r²SCAN+rVV10 run on (H3O)MgZr2(HSO4)(SO4)5·3H2O [P1] finished: shear modulus = 16 GPa, Young's modulus (Y) = 40 GPa
DFT (r2SCAN) run on BaSeO3 [P21/m] finished: shear modulus = 27 GPa, Young's modulus (Y) = 68 GPa
r²SCAN+rVV10 run on Na2ZnSiO4 [Pc] finished: shear modulus = 33 GPa, Young's modulus (Y) = 89 GPa
DFT (r2SCAN) run on WRu2 [I41/amd] finished: shear modulus = 132 GPa, Young's modulus (Y) = 350 GPa
r²SCAN+rVV10 run on Pt2InTe3 [P-3m1] finished: shear modulus = 29 GPa, Young's modulus (Y) = 74 GPa
r²SCAN+rVV10 run on Sr4Nb3O10 [I4/mmm] finished: shear modulus = 79 GPa, Young's modulus (Y) = 206 GPa
DFT (r2SCAN) run on WZ indium(III) phosphide finished: shear modulus = 34 GPa, Young's modulus (Y) = 87 GPa; vs experiment: InP (F-43m): shear modulus 34.3 GPa (isotropic average of measured elastic constants), Young's modulus 95 GPa (polycrystal)
DFT (r2SCAN) run on KAuCd3 [I4mm] finished: shear modulus = 10 GPa, Young's modulus (Y) = 27 GPa